Simulation summary

With r2SCAN+rVV10, we obtain for InTeI (P21/c) an εs of 10.3.
With r2SCAN+rVV10, we obtain for Bi1 I1 Se1 (Pnma, no. 62) an εs of 33.1.
With r2SCAN+rVV10, we obtain for K2 O6 Se2 Zn1 (R-3m, no. 166) an εs of 8.8.
With r2SCAN, we obtain for C2 K2 O6 Sr1 (R-3m, no. 166) an εs of 6.5.
With r2SCAN+rVV10, we obtain for K1 N1 O2 (Cm, no. 8) an εs of 4.3. In experiments on K1 N1 O2 (phase not stated), the static permittivity is 25 (305 K).
Calculations on ordered Ba0.5Sr0.5TiO3 (Cm, no. 8) with r2SCAN yield an εs of 73.3. Experiment gives Ba0.5Sr0.5TiO3 (alloy, Pm-3m) a static permittivity of 1908 (at 1 kHz).
With r2SCAN, we obtain for O4 Pa1 Tl1 (I41/a, no. 88) an εs of 61.9.
With r2SCAN, we obtain for CsScF4 (P4/mmm) an εs of 11.7.
Calculations on ordered Hf0.5Zr0.5O2 (I41/a, no. 88) with r2SCAN yield an εs of 74.4. Measurements on Hf0.5Zr0.5O2 (ferroelectric orthorhombic, Pca21) find a static permittivity of 40 (film, 10 nm, C-V measurement).
Calculations on PbBiO2Cl (P4/mmm) with r2SCAN yield an εs of 29.3.
Calculations on Au1 K1 O2 (Cmcm, no. 63) with HSE06 yield an εs of 6.2.
Calculations on Li1 O4 Re1 (I41/a, no. 88) with r2SCAN yield an εs of 18.5.